formula	symmetry	case	functional	result	observed
LiLuO2	I4_1/amd	-	r2SCAN	calculated band gap 4.64 eV	-
ScSn3SbTe3	Pm-3m	-	r2SCAN+rVV10	net moment 0.05 μB per atom	-
Li2CaSnS4	I-42m	-	r2SCAN	energy of formation -1.36 eV per atom	-
TaNbO3Cl4	P1	-	r2SCAN+D4	lowest optical vibration 44 cm⁻¹; highest vibration at Γ, with the longitudinal shift 939 cm⁻¹; total width of the hyperbolic ranges 673 cm⁻¹; lowest polar vibration 44 cm⁻¹	-
YbCoC2	Amm2	-	r2SCAN	shear modulus 96.8 GPa; Young's modulus 240 GPa	-
B2 ScIr	Pm-3m	compare: elements	BEEF-vdW	formation energy in BEEF-vdW -1.047 eV per atom; spread of the formation energy over BEEF-vdW's ensemble 0.164 eV per atom	formation enthalpy -179.4 kJ/mol (powder, direct synthesis calorimetry)
Ag2WSe4	I-42m	-	rev-vdW-DF2	density 6.36 g/cm³; energy above competing phases 104 meV/atom	-
NiZrN	P4/nmm	-	r2SCAN	net moment 0.00 μB per atom	-